{"compound": "GaPbTlF₆", "space_group": "No. 143", "method": "DFT-r2SCAN", "calculated minimum direct band gap [eV]": 4.803}
{"compound": "zinc diphosphide", "space_group": "No. 33", "system": "with the lattice vectors of HgP₂", "method": "DD-RSH-CAM", "calculated minimum direct band gap [eV]": 2.510, "experiment": "unstrained ZnP2 (P41212): smallest direct gap 2.46 eV (optical spectra)"}
{"compound": "HgCd₂MgS₄", "space_group": "No. 121", "method": "PBEsol+D3(BJ)", "calculated minimum direct band gap [eV]": 1.048}
{"compound": "orthorhombic silver aluminate", "system": "ε_[001] = +4.5%, uniaxial", "method": "vdW-DF-C09", "calculated minimum direct band gap [eV]": 0.946}
{"compound": "BaSiF6", "space_group": "Fm-3m", "system": "+4.5% biaxial strain in the (001) plane", "method": "DFT-HSE06", "calculated minimum direct band gap [eV]": 8.594}
{"compound": "double perovskite Ba2CdWO6", "space_group": "Fm-3m", "method": "DFT-PBEsol", "calculated minimum direct band gap [eV]": 3.273}
{"compound": "magnesium germanium nitride", "space_group": "No. 160", "system": "(101̄0) plane strained biaxially by +3%, remaining dimensions unchanged", "method": "rMGGAC", "calculated minimum direct band gap [eV]": 0.623, "experiment": "MgGeN2 (Pna21): band gap 4.28 eV (film, optical transmittance)"}
{"compound": "TiHfPb₂O₆", "space_group": "No. 146", "system": "with the lattice vectors of Pb₂HfZrO₆", "method": "LAK", "calculated minimum direct band gap [eV]": 3.061}